Calculated properties

rVV10 run on trirutile cobalt(II) antimonate (remark: in its own antiferromagnetic order) finished: net magnetic moment μ = 0.00 μ_B/atom
RPBE run on monoclinic copper(II) oxide (space group No. 15) (remark: in its own antiferromagnetic order) finished: net magnetic moment μ = 0.00 μ_B/atom
revPBE+D3 run on Ca2Fe2O5 (space group Pnma) (remark: in its own antiferromagnetic order) finished: net magnetic moment μ = 0.00 μ_B/atom
vdW-DF-cx run on CoGa2O4 (space group Imma) (remark: in its own antiferromagnetic order) finished: net magnetic moment μ = 0.00 μ_B/atom
r²SCANh run on chalcopyrite manganese germanium diarsenide (remark: in its own antiferromagnetic order) finished: net magnetic moment μ = 0.00 μ_B/atom
B3LYP run on bcc tantalum metal finished: net magnetic moment μ = 0.00 μ_B/atom
r²SCAN+rVV10 run on GdAlO3 perovskite (space group Pnma) (remark: in its own antiferromagnetic order) finished: net magnetic moment μ = 0.00 μ_B/atom
optB88-vdW run on C15 HfMo2 finished: net magnetic moment μ = 0.00 μ_B/atom
DFT-LDA run on filled skutterudite CeFe4P12 (space group Im-3) finished: net magnetic moment μ = 0.00 μ_B/atom
LAK run on rhombohedral copper(I) ferrite (remark: in its own antiferromagnetic order) finished: net magnetic moment μ = 0.00 μ_B/atom; vs experimental value: saturation moment per atom 1.25 μB (delafossite, rhombohedral, powder, in a saturating field, 8 K, pulsed-field magnetization)
SCAN run on trichromium dicarbide (space group No. 62) (remark: in its own antiferromagnetic order) finished: net magnetic moment μ = 0.00 μ_B/atom
r²SCANh run on marcasite iron ditelluride (space group No. 58) finished: net magnetic moment μ = 0.00 μ_B/atom
revPBE+D3 run on LiMnPO4 (space group Pnma) (remark: D3 may have made this false; in its own antiferromagnetic order) finished: net magnetic moment μ = 0.00 μ_B/atom
MS2 run on θ-Fe4Al13 finished: net magnetic moment μ = 0.07 μ_B/atom
BLYP run on cubic niobium stannide finished: net magnetic moment μ = 0.00 μ_B/atom
GGA-PBE run on Pb2(VO)3(SeO3)5 (space group No. 62) (remark: in its own antiferromagnetic order) finished: net magnetic moment μ = 0.00 μ_B/atom
r²SCAN+D3 run on CaCuP2O7 (space group No. 14) (remark: in its own antiferromagnetic order) finished: net magnetic moment μ = 0.00 μ_B/atom
r²SCANh run on inverse spinel cobalt ferrite (space group No. 74) finished: net magnetic moment μ = 0.43 μ_B/atom; vs experimental value: CoFe2O4 (spinel, Fd-3m): saturation moment per atom 0.529 μB (0 K)
RPBE run on L21 Cu2MnAl finished: net magnetic moment μ = 0.90 μ_B/atom; vs experimental value: saturation moment per atom 0.95 μB (moment per Mn)
rev-vdW-DF2 run on Mn7SiO12 (space group I41/acd) (remark: in its own antiferromagnetic order) finished: net magnetic moment μ = 0.00 μ_B/atom
OFR2 run on hexagonal MnPtGa (remark: in its own antiferromagnetic order) finished: net magnetic moment μ = 0.00 μ_B/atom; vs experimental value: saturation moment per atom 1.05 μB (Ni2In type, powder, magnetometry)
vdW-DF-cx run on NiAs-type nickel monosulfide finished: net magnetic moment μ = 0.00 μ_B/atom
RPBE run on PrFe4P12 (space group No. 204) (remark: 4f moments left out) finished: net magnetic moment μ = 0.00 μ_B/atom
vdW-DF2 run on chromium trifluoride (space group No. 167) (remark: in its own antiferromagnetic order) finished: net magnetic moment μ = 0.00 μ_B/atom